Calculated properties

When Au2PbSnO4 in P-3m1 (at 10 GPa) is calculated with PW91, the computed band gap Eg is 0.00 eV.
We ran HSE06@PBE on orthorhombic HfZrO₄ in Pmmn, No. 59 and found that its computed band gap Eg is 6.26 eV.
We ran PBE on trigonal NbVN₂ in P3m1, No. 156 (+2% uniaxial strain along [1-100], other dimensions held) (remark: doubtful: the average over energy may be far from the value at the Fermi level itself, and can even change the other way) and found that its N(E) within ~0.2 eV of EF is 0.594 states/eV per atom.
We ran PBE on trigonal ZrMoN₂ in P3̄m1, No. 164 and found that its elastic stiffness coefficient c13 is 171.9 GPa, its elastic stiffness coefficient c33 is 657.3 GPa and its elastic stiffness coefficient c44 is 209.1 GPa.
We ran PBE on VSi in Cmmm and found that its N(E) within ~0.2 eV of EF is 0.727 states/eV per atom and its mean Fermi velocity ⟨vF⟩ is 4.507 10⁵ m/s.
When rhombohedral InAlNSb in R3m, No. 160 (on the lattice of InGaNSb) is calculated with PBE (remark: doubtful), the mean Fermi velocity ⟨vF⟩ is 4.448 10⁵ m/s, the Drude plasma energy ħω_p averaged over directions is 2.941 eV, the in-plane Drude plasma frequency is 3.293 eV and the ρ0λ along c is 63.32 10⁻¹⁶ Ω m².
When In2ClI in P4/mmm is calculated with PBE (remark: without LO-TO splitting), the highest-frequency Γ mode without LO–TO splitting is 78 cm^-1.
When tetragonal W₂CoAl₅ in P4/mmm, No. 123 is calculated with PBEsol, the N(E) within ~0.2 eV of EF is 0.427 states/eV per atom, the spin polarization near EF is -54.94 % and the maximum site-projected spin moment is 1.255 μB.
We ran PBEsol on hexagonal HfMoN₂ in P6̄m2, No. 187 and found that its volume is 12.4 Å³ per atom.
We ran PBE+D3(BJ) on pyrite-type RuS₂ in Pa3̄, No. 205 (started as pyrite) and found that its computed band gap Eg is 0.60 eV. Experiment gives it a band gap of 1.4 eV (laurite, approximate value).
When Zr3GeO8 in Amm2 is calculated with rigid-ion Morse (force field), the lowest q = 0 optical phonon frequency ν_opt (minus sign if imaginary) is -178.7 cm^-1.
When tetragonal Rb₂PdBr₄ in P4/mmm, No. 123 (on the lattice of K2PdBr4) is calculated with PBEsol (remark: without LO-TO splitting), the highest-frequency Γ mode without LO–TO splitting is 258 cm^-1.
We ran PBE on tetragonal NbP in I4₁md, No. 109 (+1% biaxial strain in the (001) plane) and found that its computed band gap Eg is 0.00 eV. Measurements on unstrained NbP (non-centrosymmetric tetragonal, I41md) find a band gap of 0 eV (metallic, no gap).
When CrCoF2Cl2 in Cmmm is calculated with MACE-MPA-0 (machine-learned potential), the arithmetic mean of the Voigt and Reuss shear moduli is 25.60 GPa and the Hill Young's modulus EH is 67.13 GPa.
When bct Sn in I4/mmm, No. 139 is calculated with PBE+D3(BJ), the bulk modulus B0 is 50 GPa. In experiments on Sn (I4/mmm), the bulk modulus is 56.65 GPa (body-centered tetragonal, high-pressure phase, extrapolated to zero pressure, diamond anvil XRD).
When monoclinic Zn₂SnGeO₆ in C2/m, No. 12 is calculated with PBE (remark: doubtful), the directional harmonic mean hole mass ⟨1/mh*⟩⁻¹ is 1.471 m_0.
We ran PBE on tetragonal In₅Ga₃N₈ in P4̄, No. 81 (+1% biaxial strain in the (001) plane) and found that its volume is 14.4 Å³ per atom.
We ran LDA on Ga3PAs2 in I-4m2 and found that its directional harmonic mean hole mass ⟨1/mh*⟩⁻¹ is 0.115 m_0.
When hexagonal CuTlO₂ in P6₃/mmc, No. 194 is calculated with LDA (VWN) (remark: doubtful), the N(E) within ~0.2 eV of EF is 0.276 states/eV per atom.
When K4AgAuP2 in Cm is calculated with PBEsol, the volume is 27.2 Å³ per atom.
When trigonal GeSiO₄ in P3̄m1, No. 164 is calculated with PBE, the heat of formation is -2.09 eV atom⁻¹.
When h-BN in P6₃/mmc, No. 194 is calculated with GFN1-xTB (tight binding), the computed band gap Eg is 3.35 eV. Experiment gives it a band gap of 5.9 eV (hexagonal, direct).
We ran PBE on rhombohedral Li₂ZrWO₆ in R3, No. 146 (remark: doubtful: it includes the strain energy of another functional's geometry) and found that its heat of formation is -2.56 eV atom⁻¹.
When orthorhombic GaAlP₂N₄ in Pmm2, No. 25 is calculated with PET-OMAD-S (machine-learned potential) (remark: doubtful: it includes the strain energy of another functional's geometry), the heat of formation is -0.04 eV atom⁻¹.